Calculations on AgCuCdGeSe3S in P1 with DFT (PBEsol) yield an atomic volume of 23.2 Å3/atom.
Calculations on RbCsMgBr2Cl2 in I4mm, No. 107 with BLYP yield a direction-averaged hole mass mh (harmonic mean) of 1.896 mₑ.
With DFT (PBEsol), we obtain for LiLa2CuO2S2 in P-4m2, No. 115 (biaxially strained by -0.8% in the (100) plane) a lowest ω_opt(Γ) (< 0 if imaginary) of 76.38 cm^-1, an average high-frequency dielectric constant of 6.589 and a zero-frequency electronic refractive index (directional average) of 2.567.
Calculations on AlVO4 in F-43m, No. 216 with DFT (PBEsol) yield a Voigt–Reuss–Hill shear modulus of 22.45 GPa, a Young's modulus (Voigt–Reuss–Hill average) of 62.54 GPa, a single-crystal elastic constant C11 of 115.9 GPa, a single-crystal elastic constant C12 of 88.00 GPa and a single-crystal elastic constant C44 of 30.91 GPa.
With DFT (r2SCAN), we obtain for ZrPtZn2 in F-43m an atomic volume of 16.1 Å3/atom.
With DFT-LDA, we obtain for ReFe2In in Fm-3m, No. 225 a net magnetization of 0.47 μB per atom.
With PET-MAD-S 1.6 (machine-learned potential), we obtain for HfTiZnGa in I-4m2 (remark: without LO-TO splitting) a highest optical phonon frequency at Γ of 260 cm^-1.
With DFT (PBEsol), we obtain for BiCrO3 in R-3c, No. 167 (remark: not the ground state) an atomic volume of 11.4 Å3/atom. In experiments on BiCrO3 (C2/c), the volume is 11.77 Å³/atom (80 K, diffraction).
Calculations on Ac2Lu2Te5S in Cm (-1.6% biaxial strain in the (010) plane) with DFT (r2SCAN) (remark: without LO-TO splitting) yield a highest optical phonon frequency at Γ of 214 cm^-1.
Calculations on Pd2Ga2Ge in P-3m1, No. 164 with DFT-LDA yield an atomic volume of 15.9 Å3/atom.
With DFT (r2SCAN), we obtain for LuMgNO in P4/mmm an average electron effective mass of 0.24 mₑ.
Calculations on MgCd3Te3S in Cm, No. 8 with PET-MAD-S 1.6 (machine-learned potential) yield an atomic volume of 32.0 Å3/atom.